DFT results

corundum-type O₃V₂ by HISS (remark: doubtful) => calculated band gap 2.1 eV [experiment: O3V2 (C2/c): band gap = 0.6 eV (at an unstated temperature)]
Ag₂STe₂ (space group C2/m) by DFT-r2SCAN => density of states within about 0.4 eV of the Fermi level 0.387 states/eV per atom
Bi₃GaO₆ (space group P2₁/c), (001)-oriented surface, film 12.2 angstroms in thickness by HISS+SOC (remark: doubtful: the cells may differ in a second way, such as a distortion that only some of them made, so their differences needn't come from the stated change) => ionization potential 5.6 eV
Cs2InF5 (space group P4/mmm), neutral In vacancy, 32-atom cell by DFT (LDA) => net spin moment of the cell 3 μB, largest spin moment on one atom 0.460 μB
SnTi₂ (space group P6₃/mmc) by DFT-PBEsol => density of states within about 0.4 eV of the Fermi level 0.911 states/eV per atom
Cl₂H₂MoO₃ (space group Pmn2₁) by GW (G0W0@r2SCAN) => calculated widest gap near the Fermi level 4.339 eV, calculated gap between filled and empty levels 4.339 eV
Al₂OSc₆ (space group Fm3̄m), (111)-oriented surface, film 20.2 angstroms in thickness by DFT-PBEsol => work function 3.9 eV
CuHfS₃Tl (space group Cmcm), (110)-oriented surface, film 3.5 angstroms in thickness by DFT (LDA) (remark: doubtful: it includes the strain energy of another functional's geometry) => surface energy 1.0 J/m²
Y6Si2SbTe3 (space group P-1), Ga substituting for Si, 1 in 6 by DFT-r2SCAN => lattice constant a 4.282 Å, lattice constant b 8.698 Å, lattice constant c 9.675 Å, mean distance from the doped site to its 6 nearest neighbours 2.905 Å, change in volume per atom 0.303 %
AsNiSc₂ (space group Amm2) by MACE-MPA-0 (machine-learned potential) => shear modulus (Hill average) 52.16 GPa, Young's modulus (Hill average) 133.3 GPa, Poisson's ratio (Hill average) 0.278, longitudinal speed of sound in a polycrystal 5.706 km/s, transverse speed of sound in a polycrystal 3.163 km/s, elastic Debye temperature 401.8 K
Ni7In3 (space group C2/m), (100) surface, 6.5 Å film by OFR2 => work function 4.2 eV
ordered W₀.₅Mo₀.₅SSe, Cl_S defect (next to 2 Mo and 1 W) in a sheet, substituted fraction x = 1/12 by DFT-HSE06 (remark: doubtful) => work function 3.9 eV
In₄PdY₅ (space group P4/mmm), (110)-oriented surface, film 7.4 angstroms in thickness by DFT-r2SCAN => mean distance to the nearest neighbour 3.155 Å, distance between the film's outermost nuclei 5.179 Å, shortest distance between two atoms 2.788 Å
NaCl-type SeSn, Nb_Sn defect, x_Nb = 6.25% by DFT (LDA) (remark: doubtful: the moment doesn't fit the electron count, so bands are partly filled on this k-mesh) => net spin moment of the cell 2.118 μB, largest spin moment on one atom 1.705 μB
Co₂CuPt₂ (space group Imm2), (110)-oriented surface, film 8.5 angstroms in thickness by HISS (remark: doubtful: the run may have ended in a false, metastable or unconverged electronic or spin state) => work function 4.9 eV
W2GeSi3 (space group Immm), (010) surface, 11.9 Å film by SevenNet-l3i5 (machine-learned potential) => surface energy 1.5 J/m²